Calculated properties

AsF3 (space group P6_3/mmc) | DFT-LDA | hole conductivity effective mass (directional harmonic mean): 1.437 m₀
WPt5 (space group P4/mmm), in the unit cell of CrPt5 | MACE-MPA-0 (machine-learned potential) | elastic tensor component C44: 99.48 GPa | Hill-averaged Poisson ratio: 0.372 | polycrystalline P-wave velocity: 4.535 km s⁻¹ | shear sound speed (polycrystalline): 2.050 km s⁻¹ | Debye temperature (elastic): 278.2 K
Nb2Mo5 (space group R-3m) | r2SCAN meta-GGA | reflectance at 589 nm: 60.30 % | n(589 nm): 3.697 | k at 589 nm: 3.897 | n(193 nm): 0.935 | k at 193 nm: 3.199
Sr2MgO2I2 (space group C2/m), biaxially strained by -1% in the (001) plane | DFT (PBEsol) | energy difference ΔE with respect to the unstrained lattice: 1.453 meV per atom | average in-plane normal stress (+ tensile, − compressive): -0.957 GPa
Cr2ZnN (space group P6_3/mmc) | optB88-vdW | computed energy gap: 0.0 eV
TaNi2Pd (space group Pmmn) | PET-OMat-S (machine-learned potential) | Voigt–Reuss–Hill shear modulus: 74.48 GPa | Young's modulus (Voigt–Reuss–Hill average): 200.8 GPa | Hill-averaged Poisson ratio: 0.348 | polycrystalline P-wave velocity: 5.051 km s⁻¹ | shear sound speed (polycrystalline): 2.439 km s⁻¹ | Debye temperature (elastic): 343.5 K
Ta3NbO10 (space group P1) | DD-RSH-CAM | computed energy gap: 5.2 eV
Ti4CoPd (space group P4/mmm) | PBEsol+DMFT | maximum dynamically screened moment of a d shell in the paramagnetic state: 0.334 Bohr magnetons | largest instantaneous d-electron local moment: 1.667 Bohr magnetons | QP mass enhancement: 1.325
Cu2MnGeS4 (space group I-42m) | optB86b-vdW | magnetic moment: 0.6 μ_B/atom
Be2Si2P3Bi (space group C2) | r2SCAN meta-GGA | bulk modulus B: 84 GPa
Pd8CuAg (space group P4/m) | EAM (force field) | elastic tensor component C44: 69.64 GPa | Hill-averaged Poisson ratio: 0.380 | polycrystalline P-wave velocity: 4.577 km s⁻¹ | shear sound speed (polycrystalline): 2.014 km s⁻¹ | Debye temperature (elastic): 276.5 K
Lu4Sn3GeO14 (space group R-3m) | DFT (PBEsol) | average volume per atom: 12 Å3/atom
D019 Fe3Sn (space group P6_3/mmc) | SevenNet-0 (machine-learned potential) | average volume per atom: 14 Å3/atom; vs measured: volume = 13.98 Å³/atom (diffraction)
Mn3IrCu2Al3 (space group P-62m), pressure: 12 GPa | DFT-LDA | density of states within about 0.2 eV of the Fermi energy: 0.557 states/eV per atom | spin polarisation of the electronic states near the Fermi level: -38.96 % | largest on-site spin moment: 2.840 Bohr magnetons
K2NaHfOF5 (space group I4mm) | HSE06 hybrid DFT | computed direct gap Eg,dir: 6.451 eV
Sc2TaFe (space group Imm2) | OFR2 | average volume per atom: 18 Å3/atom